First-principles data

CuSnO2 in P4mm, sheet, 1 layer; PBE+D3(BJ) (remark: doubtful: the k-mesh, or the interpolation on it, may be too coarse); work function φ 5.09 eV
InGaP2 in Amm2; r2SCAN meta-GGA; CBM effective mass 0.10 m0 [experimental value: InGaP2 (alloy, F-43m): electron mass 0.092 m_e (film, optically detected cyclotron resonance)]